cubic Ba$_2$InReO$_6$ (Fm$\bar{3}$m) | SevenNet-0 (machine-learned potential) | volume per atom 14.5 Å^3/atom
tetragonal CdMgO$_2$ (P4/nmm) | rev-vdW-DF2 | volume per atom 13.5 Å^3/atom
Ga7Te10 (R32) | DFT-r2SCAN | volume per atom 32.5 Å^3/atom [expt.: volume = 31.10 Å³/atom (diffraction)]
tetragonal YPt$_2$InP (P4/nmm), at p = 5 GPa | DFT-PBEsol | volume per atom 18.5 Å^3/atom
GaAl3B2P6 (Cm) | PET-MAD-S 1.6 (machine-learned potential) | volume per atom 17.3 Å^3/atom
tetragonal IrCo$_2$Ga$_3$ (P4/mmm) | DFT-PBEsol | volume per atom 12.3 Å^3/atom
tetragonal HfMoN$_2$ (P4/nmm) | DFT-PBE | volume per atom 10.9 Å^3/atom
cubic Ga$_3$Li (Pm$\bar{3}$m), -0.8% (111) biaxial strain | DFT-PBE | volume per atom 16.9 Å^3/atom
cubic perovskite calcium hafnium oxide (Pm$\bar{3}$m) | RPBE | volume per atom 14.2 Å^3/atom
trigonal In$_6$SbAs$_2$P$_3$ (P31m) | PET-MAD-S 1.6 (machine-learned potential) | volume per atom 28.0 Å^3/atom
monoclinic CDA (CsH$_2$AsO$_4$) (P2$_1$/m), -0.5% uniaxial deformation along [100] | MACE-MPA-0 (machine-learned potential) | volume per atom 16.6 Å^3/atom [expt.: unstrained CsH2AsO4 (Fdd2): volume = 15.72 Å³/atom (diffraction)]
rhombohedral distrontium nitride (Sr$_2$N) (R$\bar{3}$m) | DFT-PBE | volume per atom 30.0 Å^3/atom
Ni8SiGe3 (P-6m2), at 8 GPa | PET-OMat-S (machine-learned potential) | volume per atom 11.2 Å^3/atom
orthorhombic W$_5$Ge$_3$Si$_7$ (Fmm2) | PET-MAD-S 1.6 (machine-learned potential) | volume per atom 13.8 Å^3/atom
orthorhombic Ge$_3$HfO$_8$ (Immm) | DFT-PBEsol | volume per atom 10.2 Å^3/atom
hexagonal Lu$_3$Gd$_2$Si$_3$ (P6$_3$/mcm) | PBE+U | volume per atom 24.0 Å^3/atom
monoclinic Al$_8$As$_7$Sb (Pm) | PET-OMat-S (machine-learned potential) | volume per atom 24.3 Å^3/atom
O3-nickel(IV) oxide, +2.4% (0001) biaxial strain | PBE+D3(BJ) | volume per atom 11.3 Å^3/atom
orthorhombic tritantalum pentanitride (Ta$_3$N$_5$) (Imm2), +3% (001) biaxial strain | DFT-r2SCAN | volume per atom 12.1 Å^3/atom [expt.: unstrained Ta3N5 (Cmcm): volume = 12.82 Å³/atom (diffraction)]
HgZnSe2 (P3m1) | Stillinger-Weber (force field) | volume per atom 25.3 Å^3/atom
tetragonal Ga$_3$AlP$_4$ (P$\bar{4}$m2) | GFN1-xTB (tight binding) | volume per atom 22.2 Å^3/atom
ZrP2S6 (Fdd2), -2.4% biaxial strain in the (100) plane | DFT-PBEsol | volume per atom 27.0 Å^3/atom
cubic YAuCu$_4$ (F$\bar{4}$3m), +3% (001) biaxial strain | DFT-PBE | volume per atom 15.6 Å^3/atom
monoclinic TiNb$_2$TaC$_4$ (P2/m), +1.2% uniaxial deformation along [010] | PET-MAD-S 1.6 (machine-learned potential) | volume per atom 11.0 Å^3/atom
orthorhombic Zr$_3$Ta$_3$Ga$_4$ (Amm2), +1.6% (001) biaxial strain | PET-OMat-S (machine-learned potential) | volume per atom 18.7 Å^3/atom
NbMoS2Se2 (P3m1) | GFN1-xTB (tight binding) | volume per atom 17.9 Å^3/atom
indium(III) phosphide (InP), -2% (001) biaxial strain | rev-vdW-DF2 | volume per atom 25.6 Å^3/atom [expt.: unstrained InP (F-43m): volume = 25.27 Å³/atom (diffraction)]
Janus SnSSe (P3m1) | PBE+D3(BJ) | volume per atom 24.0 Å^3/atom
tetragonal RbBiRu$_2$O$_6$ (P4/mmm) | SevenNet-l3i5 (machine-learned potential) | volume per atom 12.7 Å^3/atom
SnGe2 (I4/mmm) | MACE-MPA-0 (machine-learned potential) (remark: doubtful: it relaxed to a cell whose proportions differ from the given one's by over 8%) | volume per atom 22.3 Å^3/atom
Sn2GeC (P-4m2) | PET-OMat-S (machine-learned potential) | volume per atom 22.6 Å^3/atom
cubic Rb$_4$SnS$_4$ (P$\bar{4}$3m) | revPBE | volume per atom 38.1 Å^3/atom [expt.: Rb4SnS4 (P-43n): volume = 33.81 Å³/atom (294 K, diffraction)]